DFT results

compound; space group; theory; result; measured
tetragonal Au2Ho; I4/mmm; LAK; "a 3.777 Å; c-axis lattice parameter 9.188 Å"; a = 3.675 Å (C11 type)
delta-NaAsSe2; -; GGA-PBE; "a 5.894 Å; lattice constant b 25.055 Å; c-axis lattice parameter 12.124 Å"; a = 5.83, b = 24.27, c = 11.82 Å (diffraction, on the paper's own axes)
orthorhombic InBiBa2S5; Cmc2_1; optB88-vdW; "a 4.195 Å; lattice constant b 18.410 Å; c-axis lattice parameter 12.837 Å"; a = 4.253, b = 18.252, c = 12.685 Å (293 K, diffraction, on the paper's own axes)
monoclinic MnCuO2; -; RPBE; "a 5.894 Å; lattice constant b 2.910 Å; c-axis lattice parameter 5.959 Å; lattice angle β 103.55 °"; a = 5.592, b = 2.883, c = 5.892 Å (on the paper's own axes)